Computed values

Calculations on trigonal Te (+1.5% biaxial strain in the (11-20) plane) with PET-MAD-S 1.6+D3(BJ) (machine-learned potential) yield a V/N of 35.2 Å^3/atom. When unstrained Te (P3221) is measured, the volume is 33.77 Å³/atom (diffraction).
Calculations on Mg2AuAg (space group Fm-3m) with PBE yield a V/N of 18.2 Å^3/atom.
With PBEsol, we obtain for ZrSnO4 (space group Cmmm) a V/N of 12.5 Å^3/atom.
With PBEsol, we obtain for anti-ReO3 Cu3N (-3.6% uniaxial strain along [001]) a V/N of 13.3 Å^3/atom. Measurements on unstrained Cu3N (Pm-3m) find a volume of 13.87 Å³/atom (diffraction).
Calculations on Ba3Ti2O7 (space group Fmm2, no. 42) with PBEsol yield a V/N of 14.0 Å^3/atom.
Calculations on KScPb2O6 (space group Amm2, no. 38) with SevenNet-l3i5 (machine-learned potential) yield a V/N of 15.9 Å^3/atom.
With MACE-MPA-0+D3(BJ) (machine-learned potential), we obtain for cubic SrZrO3 (space group Pm-3m) a V/N of 14.5 Å^3/atom. In the lab, SrZrO3 (Pnma) shows a volume of 13.79 Å³/atom (diffraction).
Calculations on α-LiAlO2 (space group R-3m) (+0.75% biaxial strain in the (0001) plane) with MACE-MPA-0 (machine-learned potential) yield a V/N of 8.4 Å^3/atom. Experimentally, unstrained LiAlO2 (P41212) has a volume of 10.52 Å³/atom (diffraction).
With LDA, we obtain for SrNbSbS6 (space group P312, no. 149) (-1.5% uniaxial strain along [0001]) a V/N of 23.9 Å^3/atom.
Calculations on Hf6C5 (space group C2/m, no. 12) (+1.6% biaxial strain in the (001) plane) with PET-MAD-S 1.6 (machine-learned potential) yield a V/N of 13.9 Å^3/atom.
Calculations on TiSiO4 (space group P2, no. 3) with r2SCAN yield a V/N of 16.3 Å^3/atom.
With WC, we obtain for PbSi11 (space group P3m1, no. 156) a V/N of 21.7 Å^3/atom.
Calculations on TiNbAlC (space group P-6m2, no. 187) (+1% biaxial strain in the (0001) plane) with optB88-vdW yield a V/N of 14.5 Å^3/atom.
Calculations on BaPbHfZrO6 (space group Pmmm) (+2% uniaxial strain along [010]) with PBEsol yield a V/N of 14.4 Å^3/atom.
With r2SCAN, we obtain for PbCdS2 (space group I4/mcm, no. 140) (at 4.5 GPa) a V/N of 21.3 Å^3/atom.
Calculations on HgMgSe2 (space group P3m1, no. 156) (P3m1 order with 38% unlike pairs) with SevenNet-l3i5 (machine-learned potential) yield a V/N of 29.0 Å^3/atom.
Calculations on GeSb2S2Te2 (space group R3m, no. 160) (at 6 GPa) with LDA yield a V/N of 22.7 Å^3/atom.
Calculations on Zr4AlGe (space group P-6m2, no. 187) with PBE yield a V/N of 20.2 Å^3/atom.
Calculations on rock-salt ScP (space group Fm-3m, no. 225) with PET-OMat-S (machine-learned potential) yield a V/N of 18.8 Å^3/atom. In the lab, it shows a volume of 18.74 Å³/atom (diffraction).
Calculations on InNaO (space group P4/mmm, no. 123) (+0.5% biaxial strain in the (001) plane) with PBEsol yield a V/N of 16.7 Å^3/atom.
Calculations on Zr4Co7Ge6 (space group Im-3m, no. 229) with PBE yield a V/N of 14.4 Å^3/atom.
Calculations on SnGe7 (space group P3m1) with PET-OMAD-S (machine-learned potential) yield a V/N of 24.2 Å^3/atom.
With GFN1-xTB (tight binding), we obtain for W4Se7S (space group Cm, no. 8) (-2% biaxial strain in the (001) plane) a V/N of 18.0 Å^3/atom.
Calculations on TiC (space group P63mc) with r2SCAN yield a V/N of 11.9 Å^3/atom. In experiments on TiC (Fm-3m), the volume is 10.13 Å³/atom (diffraction).
With r2SCAN, we obtain for Au3In2Ag (space group C2/m) (at 4 GPa) a V/N of 18.7 Å^3/atom.
With PET-OMAD-S (machine-learned potential), we obtain for PbAl2HfO6 (space group P4/mmm, no. 123) a V/N of 10.1 Å^3/atom.
With LDA, we obtain for Zn5S4Se (space group Immm, no. 71) a V/N of 15.9 Å^3/atom.
With PBE, we obtain for WMoO5 (space group I4mm, no. 107) a V/N of 17.9 Å^3/atom.
With PBE, we obtain for MgCo4Ni2Si6 (space group Cmmm, no. 65) a V/N of 12.0 Å^3/atom.
Calculations on Hf2S3Te (space group P3m1, no. 156) with rev-vdW-DF2 yield a V/N of 23.5 Å^3/atom.
Calculations on TaNb (space group P4/nmm, no. 129) (-3% biaxial strain in the (001) plane) with PET-OMAD-S (machine-learned potential) yield a V/N of 17.2 Å^3/atom.
Calculations on TaSbO5 (space group Cmcm, no. 63) with PBEsol yield a V/N of 18.5 Å^3/atom.